HSE predicts that TlZn2(BO3)Br2 in R3 has a theoretical Eg (direct) of 5.11 eV. r²SCAN, for the best-conducting or the mean polarisation gives AcTe in P6_3/mmc an energy of the lowest-lying plasmon mode for the most conducting or the mean polarization of 11.24 eV. r²SCAN gives F16Zr5 in P4/nnc an ε(0) of 12. r²SCAN gives Be16C9U in R-3m (remark: the magnetic order is undecided) a net magnetic moment μ of 0.0 Bohr magnetons per atom. GGA-PBEsol predicts that GaIn3Pd4 in Im-3m (wavelength: 633, thickness: 10) has a lowest plasma energy Ep over electric-field directions of 7.17 eV, a ratio of the two largest principal plasma energies (smaller/larger) of 1, a 633 nm reflectivity of 57 %, a plasmonic FOM (−Re ε/Im ε) at 633 nm of 0.60, a color coordinate L* of 76 and a CIELAB red–green component of 4. r²SCAN gives SnZr7 in P4/mmm a r2SCAN resistivity of a square wire of width 8 nm at 300 K of 91.5 micro-ohm cm. HSE gives BiCuOS in P4/nmm a theoretical Eg (direct) of 1.58 eV, a theoretical electronic band gap Eg with SOC included of 1.00 eV, a ρ_calc of 8.31 g/cm³ and an E_hull (compound itself excluded from the hull) of -37 meV/atom. Measurements on it find a band gap of 1.07 eV (powder, infrared diffuse reflectance) and an optical gap of 1.1 eV (powder, 298 K, approximate, optical absorption spectroscopy). r²SCAN predicts that CaHI in P4/nmm has a DOS effective mass of electrons mde of 0.84 m0, an electron effective mass in the lightest direction of 0.44 m0, a heaviest principal electron mass of 0.59 m0, a splitting between the lowest and next conduction bands at the conduction band minimum of 0.00 eV, a DOS effective mass md* for holes of 1.09 m0 and a hole effective mass in the lightest direction of 0.32 m0.